Crystal & Symmetry & Case & Method & Result & expt. \\
\hline
fct CoPt & - & (110) facet, 7.5 Å film & DFT-PBEsol & avg. NN distance r_NN 2.535 angstrom; slab thickness between the outermost nuclei 5.603 angstrom; smallest interatomic separation 2.520 angstrom & - \\
Pd & Fm-3m & neutral Vac_Pd center, 27-atom cell, from the pure elements & GFN1-xTB (tight binding) & ΔE_f 0.85 eV & Pd (Fm-3m): vacancy formation energy 1.85 eV (by positron annihilation) \\
BaCa4 & I4/m & - & DFT-PBEsol & computed E_g 0.00 eV & - \\
CuCr2Se4 & I41/amd & Al_Cu center, 1 in 4 & MACE-MPA-0 (machine-learned potential) & ΔE_sub -1.32 eV & - \\
Ta2NbN3 & R32 & - & DFT-PBE & calculated density 12.58 g/cm³; avg. NN distance r_NN 2.230 angstrom; unit-cell edge length a 5.116 angstrom; lattice parameter c 8.679 angstrom; mean nearest-neighbour (NN) distance of tantalum for a coordination number of 6 2.233 angstrom; mean nearest-neighbour (NN) distance of niobium for a coordination number of 6 2.242 angstrom & - \\
SiC & Amm2 & neutral Vac_C center (next to 2 C), under +3% of biaxial strain in the (001) plane (on the ordered crystal's own axes), 32-atom cell, Si-rich & DFT-PBEsol & ΔE_f 1.89 eV & - \\
ZrTa4C5 & C2/m & - & DFT-PBEsol & elastic Debye temperature θ_D 613.1 K & - \\
HfTa2C3 & I4/mmm & - & PET-OMAD-S (machine-learned potential) & E_form -0.82 eV per atom & - \\
MgH4O2Cl2 & C2/m & - & DFT-PBE & unit-cell edge length a 8.000 angstrom; b lattice parameter 8.492 angstrom; lattice parameter c 3.719 angstrom & a = 7.389, b = 8.55, c = 3.649 Å (powder, on the paper's own axes) \\
TiSiC2 & P3m1 & (11-20) facet, 6.5 Å film & DFT-HSE06 & computed E_g 1.67 eV & - \\
NiAlF5 & C2/m & Ge_Al center, 1 in 4 & DFT-PBEsol & unit-cell edge length a 7.095 angstrom; b lattice parameter 7.424 angstrom; lattice parameter c 3.587 angstrom; average bond length at the dopant site (6 nearest neighbors) 1.800 angstrom; ΔV/V (per-atom volumes) 3.509 % & - \\
TiGeO4 & Cmmm & N_O center (next to 2 Ge and 1 Ti), 25% N & DFT-PBEsol & M_tot per cell 1 μ_B; maximum local spin moment 0.563 μ_B & - \\